Simulation summary

Measurements on LaScO3 (perovskite, Pnma) find a density of 5.786 g/cm³ (from unit-cell volume). With DFT-PBEsol, we obtain for hexagonal LaScO$_3$ (lanthanum scandium oxide) (P$\bar{6}$m2, hexagonal) a density ρ of 4.210 g/cc, a mean NN distance of 2.208 Å, a cell length a of 5.940 Å, a unit-cell edge length c of 2.993 Å and a mean distance d$_{avg}$ of the 6 nearest atoms from the Sc site of 2.162 Å.

Experimentally, Li3Bi (Fm-3m) has a density of 5.06 g/cm³ (Fm-3m) and a = 6.71 Å (DO_3). Calculations on cubic Li3Bi (Fm-3m) with DFT-r2SCAN yield a density ρ of 5.116 g/cc, a mean NN distance of 2.893 Å, a cell length a of 6.682 Å and a mean Bi–neighbor distance (8 nearest neighbors) of 2.893 Å.

Calculations on GaInN2 (R3m) with DFT-PBEsol yield a density ρ of 6.604 g/cc, a mean NN distance of 1.992 Å, a cell length a of 3.347 Å, a unit-cell edge length c of 16.53 Å and a mean distance d$_{avg}$ of the 4 nearest atoms from the In site of 2.117 Å.

Calculations on cubic AlTi$_3$B (Pm$\bar{3}$m, cubic) with DFT-PBEsol yield a density ρ of 3.976 g/cc, a mean NN distance of 2.291 Å, a cell length a of 4.231 Å and a mean distance d$_{avg}$ of the 6 nearest atoms from the B site of 2.116 Å.

As measured, ZrBeSi (P63/mmc) has a density of 4.95 g/cm³ (filled NiAs type, X-ray diffraction) and a = 3.71, c = 7.19 Å (filled NiAs type, X-ray diffraction). Calculations on hexagonal ZrBeSi (P6$_3$/mmc, hexagonal) with DFT-PBEsol yield a density ρ of 4.983 g/cc, a mean NN distance of 2.362 Å, a cell length a of 3.718 Å, a unit-cell edge length c of 7.143 Å and a mean distance d$_{avg}$ of the 12 nearest atoms from the Zr site of 2.792 Å.

As measured, AlPO4 (berlinite, P3121) at ambient pressure has a density of 2.56 g/cm³. With DFT-PBEsol, we obtain for AlPO4 (I-4) (at 12 GPa) a density ρ of 3.186 g/cc, a mean NN distance of 1.568 Å, a minimum first-shell coordination distance d$_{min}$ of O of 1.533 Å, a maximum distance from O to its first-shell neighbors of 1.533 Å and a relative change in volume ΔV/V$_0$ of -32.84 %.

Calculations on trigonal VTaSi (P3m1, trigonal) with DFT-PBEsol yield a density ρ of 9.318 g/cc, a mean NN distance of 2.501 Å, a cell length a of 3.122 Å, a unit-cell edge length c of 5.487 Å and a mean distance d$_{avg}$ of the 6 nearest atoms from the Si site of 2.528 Å.

With DFT-PBEsol, we obtain for trigonal InYN$_2$ (P3m1, trigonal) a density ρ of 5.842 g/cc, a mean NN distance of 2.182 Å, a cell length a of 3.708 Å, a unit-cell edge length c of 5.533 Å and a mean distance d$_{avg}$ of the 4 nearest atoms from the In site of 2.194 Å.

With DFT-PBEsol, we obtain for trigonal MoRuCSi (P3m1, trigonal) a density ρ of 8.318 g/cc, a mean NN distance of 2.224 Å, a cell length a of 2.898 Å, a unit-cell edge length c of 6.508 Å and a mean distance d$_{avg}$ of the 3 nearest atoms from the Ru site of 2.190 Å.

With DFT-r2SCAN, we obtain for YSc2AlN4 (Cmmm) a density ρ of 4.745 g/cc, a mean NN distance of 2.206 Å, a cell length a of 6.342 Å, a unit cell dimension b of 9.076 Å, a unit-cell edge length c of 3.183 Å and a mean distance d$_{avg}$ of the 6 nearest atoms from the Al site of 2.158 Å.

Calculations on cubic Mo$_3$Ag (Pm$\bar{3}$m, cubic) with DFT-PBEsol yield a density ρ of 10.68 g/cc, a mean NN distance of 2.792 Å, a cell length a of 3.948 Å and a mean distance d$_{avg}$ of the 12 nearest atoms from the Mo site of 2.792 Å.

Experiment gives Li2O (Fm-3m) a density of 2 g/cm³ (293 K) and a = 4.606 Å (neutron scattering). Calculations on Li2O (Fm-3m) with DFT-PBEsol yield a density ρ of 2.058 g/cc, a mean NN distance of 1.986 Å, a cell length a of 4.585 Å and a mean distance d$_{avg}$ of the 8 nearest atoms from the O site of 1.986 Å.